DFT results

When Zn substituting for Al in chalcopyrite AgAlSe2 in I-42d (1 in 8) is calculated with PBE, the lattice constant a is 6.028 Å, the lattice constant c is 11.13 Å, the mean distance from the doped site to its 4 nearest neighbours is 2.469 Å and the change in volume per atom is 0.022 %.

When Hf2CrCN2 in I4mm is calculated with PET-OMat-S (machine-learned potential), the volume is 11 Å³ per atom.

We ran PBE on N_O (next to 4 Zn) in CdMgO4Zn2 in P3m1 (1 in 16) and found that its net spin moment of the cell is 0.935 μB and its largest spin moment on one atom is 0.329 μB.

We ran PBEsol on an AlGaN2(110) slab in P4/mmm (4.1 Å film) and found that its surface energy is 1.2 J/m².

We ran PBEsol on zirconium titanate in Pmn2_1 and found that its volume is 19 Å³ per atom.

We ran rev-vdW-DF2 on Ge4SSe3 in Pmc2_1 and found that its lattice constant a is 3.840 Å, its lattice constant b is 8.723 Å, its lattice constant c is 10.91 Å, its density is 5.085 g/cm³, its mean distance to the nearest neighbour is 2.542 Å and its mean spacing of the layers is 5.455 Å.

When a sheet of Ge2SSe in P21/m (2 layers) is calculated with LDA, the ionization energy is 4.8 eV. In the lab, Ge2SSe (alloy, Pnma) shows an ionisation energy of 5.6 eV (XPS).

We ran PBEsol on GeSi2 in Cm and found that its calculated widest gap near the Fermi level is 0.423 eV and its calculated gap between filled and empty levels is 0.423 eV.

We ran PBEsol on the (100) surface of RbHg2 in Imma (5.3 Å film) and found that its work function is 2.7 eV.

We ran vdW-DF-C09 on C substituting for P (next to 1 Mo, 3 Ta and 2 W) in TaWMoP3 in Cm (11.1% C) and found that its density of states within about 0.4 eV of the Fermi level is 0.406 states/eV per atom.

When Al8LaY3 in P-4m2 is calculated with LDA (remark: doubtful: it includes the strain energy of another functional's geometry), the formation energy is -0.5 eV per atom.

When Cd3Hg2Te5 in Cm is calculated with PBE, the calculated gap between filled and empty levels is 0.000 eV.

We ran r²SCAN on Cd3MgO4 in Pm-3m and found that its formation energy is -1.6 eV per atom.

When an AsIn2Sb(11-20) slab in P3m1 (8.9 Å film) is calculated with r²SCAN, the ionization energy is 5.1 eV.

We ran PBEsol on a dizirconium silicide(101) slab in I4/mcm (6.2 Å film) and found that its mean distance to the nearest neighbour is 2.703 Å, its distance between the film's outermost nuclei is 4.588 Å and its shortest distance between two atoms is 2.637 Å.

We ran rVV10 on W substituting for Mo in MoNbTe4 in P-6m2 (1 in 4) and found that its lattice constant a is 3.670 Å, its lattice constant c is 14.04 Å, its mean distance from the doped site to its 6 nearest neighbours is 2.779 Å and its change in volume per atom is 0.064 %.

We ran r²SCAN on Be3Mg in P-6m2 and found that its volume is 12 Å³ per atom.

We ran PBEsol on the (100) surface of HfNiGeSi in Pmn21 (5.8 Å film) and found that its density of states within about 0.2 eV of the Fermi level is 0.591 states/eV per atom.

We ran r²SCAN on a (001) film of RhCo (about 8 Å thick ({10-11} on the underlying hexagonal axes), with Pt for the outermost Co) (remark: doubtful) and found that its work function is 5.1 eV.

We ran r²SCAN on As_Si in 3R-calcium disilicide in R-3m (1 in 32) (remark: doubtful) and found that its density of states within about 0.4 eV of the Fermi level is 0.213 states/eV per atom.

When orthorhombic BaI2 in Pnma is calculated with PBE, the volume is 44 Å³ per atom. When it is measured, the volume is 42.18 Å³/atom (diffraction).

When a CaMgS2(11-20) slab in R-3m (7.7 Å film) is calculated with PBE (remark: doubtful: it includes the strain energy of another functional's geometry), the surface energy is 0.9 J/m².

We ran PBE on a vanadium atom occupying a tungsten lattice site in tetragonal tungsten disilicide (11.1% V) and found that its density of states within about 0.4 eV of the Fermi level is 0.186 states/eV per atom.

When Ni3PdGe2Si2 in Pm is calculated with PET-OMat-S (machine-learned potential), the bulk modulus is 142 GPa.